Computed values

ZrBe2 (P6/mmm)
functional: r2SCAN
G: 100 GPa
Young's modulus E: 237 GPa
ν: 0.18
density: 4.43 g/cm3
modulus of hydrostatic compression: 123 GPa
universal anisotropy: 0.34
measured: density = 4.429 g/cm³ (X-ray density)

Ca3YSn12 (P4/mmm, tetragonal)
functional: r2SCAN
G: 26.1 GPa
Young's modulus E: 67.2 GPa
ν: 0.29
density: 6.42 g/cm3
modulus of hydrostatic compression: 52.5 GPa
universal anisotropy: 0.18

Hf2Ni2Zn3 (C2/m, monoclinic)
functional: r2SCAN
G: 63.1 GPa
Young's modulus E: 165 GPa
ν: 0.31
density: 10.7 g/cm3
modulus of hydrostatic compression: 143 GPa
universal anisotropy: 0.59

ordered GeSe0.25S0.75 (P-1, triclinic)
functional: r2SCAN+rVV10
G: 22.4 GPa
Young's modulus E: 53.8 GPa
ν: 0.20
density: 4.44 g/cm3
modulus of hydrostatic compression: 25.8 GPa
universal anisotropy: 1.6

RbVO(SO4)2 (P212121, orthorhombic)
functional: r2SCAN
G: 16.9 GPa
Young's modulus E: 42.3 GPa
ν: 0.25
density: 3.07 g/cm3
modulus of hydrostatic compression: 22.7 GPa
universal anisotropy: 2.3

PF5 (P63/mmc)
functional: r2SCAN+rVV10
G: 7.6 GPa
Young's modulus E: 19.4 GPa
ν: 0.28
density: 2.80 g/cm3
modulus of hydrostatic compression: 15.0 GPa
universal anisotropy: 2.0

ScNi4As2 (P42/mnm)
functional: r2SCAN
G: 65.0 GPa
Young's modulus E: 173 GPa
ν: 0.33
density: 7.75 g/cm3
modulus of hydrostatic compression: 169 GPa
universal anisotropy: 0.20

Y3Mg3CuAuZn (P-6, hexagonal)
functional: r2SCAN
G: 29.0 GPa
Young's modulus E: 75.9 GPa
ν: 0.31
density: 5.52 g/cm3
modulus of hydrostatic compression: 65.7 GPa
universal anisotropy: 1.2

BIBO (Pca21, orthorhombic)
functional: r2SCAN
G: 115 GPa
Young's modulus E: 274 GPa
ν: 0.19
density: 6.35 g/cm3
modulus of hydrostatic compression: 148 GPa
universal anisotropy: 0.13
measured: BiB3O6 (C2): bulk modulus = 38 GPa (high-pressure powder XRD); BiB3O6 (C2): density = 5.01 g/cm³

Sr2PdAuIn4 (Amm2, orthorhombic)
functional: r2SCAN
G: 25.8 GPa
Young's modulus E: 66.4 GPa
ν: 0.29
density: 7.71 g/cm3
modulus of hydrostatic compression: 48.8 GPa
universal anisotropy: 0.80

V5CrRu2 (I4/mmm, tetragonal)
functional: r2SCAN
G: 108 GPa
Young's modulus E: 276 GPa
ν: 0.28
density: 8.12 g/cm3
modulus of hydrostatic compression: 213 GPa
universal anisotropy: 0.39

MnNi4Al3 (R-3m, rhombohedral)
functional: r2SCAN
G: 60.8 GPa
Young's modulus E: 163 GPa
ν: 0.34
density: 6.49 g/cm3
modulus of hydrostatic compression: 170 GPa
universal anisotropy: 7.3

Y3Co4Al12 (P63/mmc, hexagonal)
functional: r2SCAN
G: 97.6 GPa
Young's modulus E: 231 GPa
ν: 0.18
density: 4.64 g/cm3
modulus of hydrostatic compression: 121 GPa
universal anisotropy: 0.01

Cs2TcF6 (P-3m1, trigonal)
functional: r2SCAN
G: 12.2 GPa
Young's modulus E: 31.6 GPa
ν: 0.29
density: 4.68 g/cm3
modulus of hydrostatic compression: 24.9 GPa
universal anisotropy: 0.43

YAg3Se3 (R-3, rhombohedral)
functional: r2SCAN
G: 22.2 GPa
Young's modulus E: 57.5 GPa
ν: 0.29
density: 6.47 g/cm3
modulus of hydrostatic compression: 46.2 GPa
universal anisotropy: 0.44

Ag3ZnAl2 (Pmmn, orthorhombic)
functional: r2SCAN
G: 41.1 GPa
Young's modulus E: 109 GPa
ν: 0.32
density: 7.62 g/cm3
modulus of hydrostatic compression: 104 GPa
universal anisotropy: 0.27

Ti6Sn2N (Fm-3m, cubic)
functional: r2SCAN
G: 38.8 GPa
Young's modulus E: 106 GPa
ν: 0.37
density: 6.18 g/cm3
modulus of hydrostatic compression: 138 GPa
universal anisotropy: 10

ScPd6Al (P4/mmm, tetragonal)
functional: r2SCAN
G: 56.1 GPa
Young's modulus E: 152 GPa
ν: 0.35
density: 9.77 g/cm3
modulus of hydrostatic compression: 170 GPa
universal anisotropy: 1.7

Ba2NiSn6 (P-3m1)
functional: r2SCAN
G: 18.8 GPa
Young's modulus E: 47.3 GPa
ν: 0.26
density: 6.60 g/cm3
modulus of hydrostatic compression: 30.4 GPa
universal anisotropy: 0.47

Nd2CoMnO6 (P21/c)
functional: r2SCAN+U
G: 78.3 GPa
Young's modulus E: 204 GPa
ν: 0.30
density: 7.13 g/cm3
modulus of hydrostatic compression: 172 GPa
universal anisotropy: 0.28

C8H12CdCl2N6O6 (P-1, triclinic)
functional: r2SCAN+rVV10
G: 7.5 GPa
Young's modulus E: 19.9 GPa
ν: 0.32
density: 2.15 g/cm3
modulus of hydrostatic compression: 17.4 GPa
universal anisotropy: 1.2

CaSc2Zn3 (P4/mmm)
functional: r2SCAN
G: 39.6 GPa
Young's modulus E: 98.1 GPa
ν: 0.24
density: 4.48 g/cm3
modulus of hydrostatic compression: 62.9 GPa
universal anisotropy: 0.99

ScHf2Fe9 (R-3m, rhombohedral)
functional: r2SCAN
G: 83.6 GPa
Young's modulus E: 212 GPa
ν: 0.27
density: 8.90 g/cm3
modulus of hydrostatic compression: 151 GPa
universal anisotropy: 0.11

SrAg2Al5 (Immm, orthorhombic)
functional: r2SCAN
G: 45.8 GPa
Young's modulus E: 114 GPa
ν: 0.25
density: 4.59 g/cm3
modulus of hydrostatic compression: 76.0 GPa
universal anisotropy: 0.06